PBEsol gives Cd5HgSe4Te2 [No. 156] (+4.5% uniaxial strain along [11-20], other dimensions held) (remark: without LO-TO splitting) a highest-frequency Γ mode without LO–TO splitting of 181 cm⁻¹.
PBEsol gives Hf2ZrTa3Mn6 [No. 65] (remark: without LO-TO splitting) a highest-frequency Γ mode without LO–TO splitting of 274 cm⁻¹.
PET-OMAD-S (machine-learned potential) gives Mg2Pt [C2/c] (remark: without LO-TO splitting) a highest-frequency Γ mode without LO–TO splitting of 374 cm⁻¹.
r²SCAN predicts that Ir2Rh2Cu [No. 8] (remark: without LO-TO splitting) has a highest-frequency Γ mode without LO–TO splitting of 223 cm⁻¹.
r²SCAN predicts that RuAsTe [P21/c] (+1.8% shear strain between [100] and [010]) (remark: without LO-TO splitting) has a highest-frequency Γ mode without LO–TO splitting of 297 cm⁻¹.
PBEsol gives Cs2KInBr4 [No. 10] (at 3 GPa) (remark: without LO-TO splitting) a highest-frequency Γ mode without LO–TO splitting of 151 cm⁻¹.
PBEsol predicts that Sc9Hf2Zr [No. 71] (-0.75% uniaxial strain along [010]) (remark: without LO-TO splitting) has a highest-frequency Γ mode without LO–TO splitting of 209 cm⁻¹.
r²SCAN gives ordered ZrPtGe0.5Si0.5 [No. 160] (remark: without LO-TO splitting) a highest-frequency Γ mode without LO–TO splitting of 288 cm⁻¹.
SevenNet-0 (machine-learned potential) gives CoPt7Ge2 [No. 8] (remark: without LO-TO splitting) a highest-frequency Γ mode without LO–TO splitting of 235 cm⁻¹.
SevenNet-0+D3(BJ) (machine-learned potential) predicts that magnesium silicide [No. 225] (-2% biaxial strain in the (111) plane) (remark: without LO-TO splitting) has a highest-frequency Γ mode without LO–TO splitting of 280 cm⁻¹. In experiments on unstrained Mg2Si (Fm-3m), the highest zone-centre phonon is 267 cm⁻¹ (at 300 K).
PBEsol gives calcium hydride [No. 225] (remark: without LO-TO splitting) a highest-frequency Γ mode without LO–TO splitting of 938 cm⁻¹.
PBEsol predicts that K4Cu4SeS3 [Imm2] (-2.4% biaxial strain in the (010) plane) (remark: without LO-TO splitting) has a highest-frequency Γ mode without LO–TO splitting of 368 cm⁻¹.
rVV10 gives tin sesquioxide [No. 148] (-1.2% biaxial strain in the (0001) plane) (remark: without LO-TO splitting) a highest-frequency Γ mode without LO–TO splitting of 600 cm⁻¹.
GFN1-xTB (tight binding) gives ordered Ga0.75Al0.25P0.25As0.75 [No. 156] (+1% biaxial strain in the (0001) plane) (remark: without LO-TO splitting) a highest-frequency Γ mode without LO–TO splitting of 335 cm⁻¹.
HSE06 gives C15 TaV2 (-2% uniaxial strain along [110]) (remark: without LO-TO splitting) a highest-frequency Γ mode without LO–TO splitting of 329 cm⁻¹.
GFN1-xTB (tight binding) gives ordered Ga0.8Al0.2Sb0.2As0.8 [No. 160] (remark: without LO-TO splitting) a highest-frequency Γ mode without LO–TO splitting of 321 cm⁻¹.